Calculated properties

PET-OMAD-S (machine-learned potential) predicts that TaWVP3 (Cm) has a lowest optical phonon at the zone centre (negative if imaginary) of 123.5 cm⁻¹.
DFT (PBE) gives In5Bi3 (I4/mcm) (-1.5% uniaxial strain along [110]) a volume of 29.5 Å³/atom.
DFT (PBEsol) gives LiBiSn2O6 (R3) an electron effective mass of 0.97 m_e.
DFT (PBE) gives Ag2TaNbO6 (R-3) a density of 7.859 g/cm³, a mean distance to the nearest neighbour of 2.093 Å, a lattice constant a of 5.552 Å, a lattice constant c of 13.91 Å and a mean distance from the Ag site to its 3 nearest neighbours of 2.448 Å.
DFT-LDA gives ZrTa2 (I4/mmm) (+3% uniaxial strain along [001], other dimensions held) a density of states within about 0.2 eV of the Fermi level of 1.284 states/eV per atom, an energy relative to the unstrained cell of 10.30 meV/atom and a uniaxial stress, positive in tension of 6.272 GPa.
DFT (r2SCAN) gives Ti2TaNbN4 (R3m) (+0.8% biaxial strain in the (0001) plane) a density of states within about 0.2 eV of the Fermi level of 0.426 states/eV per atom, an energy relative to the unstrained cell of 1.622 meV/atom and a mean in-plane stress, positive in tension of 3.373 GPa.
WC predicts that Li2AgHF2 (P-3m1) (+3% biaxial strain in the (0001) plane, other dimensions held) (remark: doubtful) has a density of states within about 0.2 eV of the Fermi level of 0.080 states/eV per atom.
SCAN gives BaO2 (Pnma) an energy relative to the I4/mmm structure of 23.08 meV/atom.
DFT (PBE) gives ZrTaSi2 (Pmmn) a volume of 17.2 Å³/atom.
DFT (PBEsol) gives Ga2InP2As (Imm2) (-1.6% uniaxial strain along [100]) a volume of 22.4 Å³/atom.
PET-OMAD-S (machine-learned potential) predicts that LaNi2Ge2 (I4/mmm) has a volume of 16.9 Å³/atom.
rev-vdW-DF2 predicts that a sheet of Sn2SSe (+2.4% uniaxial strain along a shortest lattice vector, other dimensions held) (remark: doubtful) has an ionization potential of 4.58 eV.
PET-OMat-S (machine-learned potential) gives tetragonal SrTiO3 (I4/mcm) (-0.75% biaxial strain in the (001) plane) (remark: without LO-TO splitting) a highest zone-center phonon of 799 cm-1. In the lab, unstrained SrTiO3 (cubic perovskite, Pm-3m) shows a highest zone-centre phonon of 546 cm⁻¹ (earlier experimental reports).
DFT (r2SCAN) gives Ni2AgSn (Fm-3m) a volume of 14.3 Å³/atom.
DFT (PBE) gives Mg5ZnO6 (R3) a volume of 12.2 Å³/atom.
PBE+D3 gives ψ-Au3In2 (+2% biaxial strain in the (0001) plane, other dimensions held) a density of states within about 0.2 eV of the Fermi level of 0.304 states/eV per atom.